Simulation summary

Q: What does rVV10 give for cubic perovskite lead hafnate?
A: The Hill-averaged Poisson ratio is 0.277, the polycrystalline longitudinal elastic wave velocity v_l is 5.353 km s⁻¹, the S-wave velocity of the polycrystalline material is 2.972 km s⁻¹ and the elastic Debye temperature θ_D is 404.7 K.

Task: estimate the PET-OMat-S (machine-learned potential) result for hexagonal SbVSe4 (space group P-6m2) (remark: doubtful: it includes the strain energy of another functional's geometry).
Answer: formation enthalpy -0.24 eV atom⁻¹

Q: What does PBEsol give for PtSTe (space group Cm)?
A: The shortest Te–neighbor distance in the first coordination shell is 2.623 Å and the largest Te–ligand distance in the first coordination shell is 2.674 Å.

Q: What does PBEsol give for Sn4C3Ge (space group P3m1) (+1.5% biaxial strain in the (11-20) plane)?
A: The average volume per atom is 18.8 A^3/atom.

Q: What does r²SCAN give for rhombohedral GaBAsBi (space group R3m)?
A: The average DOS within approximately ±0.2 eV of the Fermi level is 0.350 states/eV per atom.

Experimentally, PtS2 (P-3m1) has a volume of 18.26 Å³/atom (diffraction).
Task: estimate the GFN1-xTB (tight binding) result for trigonal platinum(IV) sulfide (PtS2) (space group P-3m1).
Answer: average volume per atom 16.1 A^3/atom

Task: estimate the PBEsol result for O3-RhNaO2 (+3% biaxial strain in the (0001) plane).
Answer: energy relative to the unstrained structure 17.60 meV per atom, average in-plane stress (tensile positive) 8.853 GPa and directionally averaged hole effective mass (harmonic mean) 8.967 m₀

Q: What does SevenNet-l3i5 (machine-learned potential) give for Zn4HfSnO8 (space group P2/m)?
A: The minimum optical phonon frequency ω_min at the Γ point (imaginary modes negative) is 48.50 cm⁻¹.

Task: estimate the PBE result for rhombohedral Al2NP (space group R-3m).
Answer: average DOS within approximately ±0.2 eV of the Fermi level 0.205 states/eV per atom, mean Fermi speed 8.161 10⁵ m/s, Hill-averaged shear modulus G_H 43.85 GPa, modulus of elasticity (Hill average) 119.4 GPa, elastic constant C11 185.4 GPa and elastic constant C12 125.9 GPa

Q: What does PBE+D3(BJ) give for monoclinic Y4O4SeTe (space group C2/m)?
A: The crystallographic density D_x is 5.782 g/cm³, the lattice parameter along the a axis is 12.72 Å, the length of lattice vector b is 3.850 Å, the conventional unit cell angle β is 107.3 deg and the average distance from the Y site to its first coordination shell is 2.216 Å.

As measured, CuI (F-43m) has a volume of 27.74 Å³/atom (diffraction).
Task: estimate the PBE+D3(BJ) result for trigonal copper iodide (CuI) (space group P3m1).
Answer: average volume per atom 25.8 A^3/atom

Q: What does LDA give for an atomically thin sheet of NbSeI2?
A: The calculated electronic band gap is 0.56 eV.

In experiments on ZrO2 (Fm-3m), the density is 5.89 g/cm³ (cubic, single crystal, synthetic gem cubic zirconia) and a = 5.12 Å (cubic fluorite).
Q: What does r²SCAN give for cubic ZrO2 (space group Fm-3m)?
A: The crystallographic density D_x is 6.209 g/cm³, the lattice parameter along the a axis is 5.089 Å and the ⟨d⟩ from the Zr site to its 8 NNs is 2.204 Å.

Q: What does PET-MAD-S 1.6 (machine-learned potential) give for trigonal ordered Sc0.625Al0.375N (space group P3m1)?
A: The minimum optical phonon frequency ω_min at the Γ point (imaginary modes negative) is 72.11 cm⁻¹.

Task: estimate the PBEsol result for monoclinic CoPtGeSi (space group P2_1/m).
Answer: formation enthalpy -0.58 eV atom⁻¹

Q: What does RPBE give for orthorhombic PdRuGe2 (space group Pmn2_1) (+0.75% biaxial strain in the (100) plane)?
A: The average volume per atom is 16.0 A^3/atom.

As measured, unstrained CdCl2 (R-3m) has a volume of 24.94 Å³/atom (diffraction).
Task: estimate the PBE+D3 result for rhombohedral cadmium(II) chloride (CdCl2) (space group R-3m) (+3% biaxial strain in the (0001) plane).
Answer: average volume per atom 26.1 A^3/atom

Q: What does LAK give for anti-CdI2-type Ti2O (space group P-3m1) (at 2 GPa)?
A: The average volume per atom is 12.4 A^3/atom.

Q: What does PBEsol give for tetragonal Ca2Na2AsSb (space group P4mm) (remark: doubtful)?
A: The electron effective mass is 0.49 m₀.

Q: What does PBEsol give for CsTlAs2F12 (space group P-1)?
A: The electron effective mass is 1.16 m₀.

Measurements on InN (P63mc) find a C12 of 104 GPa (wurtzite, 300 K). Measurements on InN (P63mc) find a C11 of 225 GPa (film, grazing-incidence inelastic x-ray scattering), a C13 of 108 GPa (film, grazing-incidence inelastic x-ray scattering) and a C33 of 265 GPa (film, grazing-incidence inelastic x-ray scattering).
Q: What does PBE give for wurtzite indium(III) nitride (space group P6_3mc) (remark: doubtful)?
A: The Hill-averaged shear modulus G_H is 51.61 GPa, the modulus of elasticity (Hill average) is 135.7 GPa, the elastic constant C11 is 197.4 GPa, the elastic constant C12 is 94.81 GPa, the elastic constant C13 is 76.33 GPa and the elastic constant C33 is 206.4 GPa.

Task: estimate the MS2 result for trigonal Zn2CdMg3Se6 (space group P3m1).
Answer: electron effective mass 0.15 m₀

Task: estimate the PBE result for K2NiF6 (space group Fm-3m).
Answer: minimum optical phonon frequency ω_min at the Γ point (imaginary modes negative) 58.63 cm⁻¹, average high-frequency dielectric constant 2.320, zero-frequency electronic refractive index (directional average) 1.523 and birefringence (n_e − n_o) 0.000

Task: estimate the PET-OMAD-S (machine-learned potential) result for tetragonal Al5Mg2 (space group I4/mmm) (-2.4% uniaxial strain along [110]).
Answer: energy relative to the unstrained structure 2.417 meV per atom and uniaxial tensile stress (negative in compression) -1.835 GPa

Task: estimate the WC result for rhombohedral Ni3Pt (space group R-3m).
Answer: average DOS within approximately ±0.2 eV of the Fermi level 1.566 states/eV per atom, mean Fermi speed 2.734 10⁵ m/s, spin polarization P close to the Fermi level -77.15 % and max. atomic spin moment m_s 0.763 μ_B

Task: estimate the r²SCAN result for monoclinic TiHfSiGe (space group Pm).
Answer: average DOS within approximately ±0.2 eV of the Fermi level 0.328 states/eV per atom

Experimentally, TaN (P-6m2) has a volume of 10.78 Å³/atom (diffraction).
Task: estimate the PET-OMAD-S (machine-learned potential) result for WC-type tantalum mononitride.
Answer: average volume per atom 10.6 A^3/atom

Q: What does r²SCAN give for rhombohedral CuScO2 (at 1.5 GPa) (remark: doubtful)?
A: The directionally averaged hole effective mass (harmonic mean) is 0.979 m₀.

Task: estimate the PBEsol result for zinc-blende MnN (space group F-43m) (-2% biaxial strain in the (110) plane) (remark: doubtful).
Answer: average DOS within approximately ±0.2 eV of the Fermi level 0.592 states/eV per atom

Task: estimate the PBEsol result for cubic CdNi2Ru (space group Fm-3m).
Answer: crystallographic density D_x 10.34 g/cm³, average distance from each atom to its closest neighbor 2.584 Å, lattice parameter along the a axis 5.967 Å and ⟨d⟩ from the Cd site to its 8 NNs 2.584 Å

Task: estimate the rigid-ion Morse (force field) result for orthorhombic titanium orthosilicate (TiSiO4) (space group Pmma) (+0.75% biaxial strain in the (001) plane).
Answer: energy relative to the unstrained structure 0.643 meV per atom and average in-plane stress (tensile positive) 0.690 GPa

Q: What does r²SCAN give for monoclinic TaSbO5 (space group Pm) (remark: doubtful: it includes the strain energy of another functional's geometry)?
A: The formation enthalpy is -2.25 eV atom⁻¹.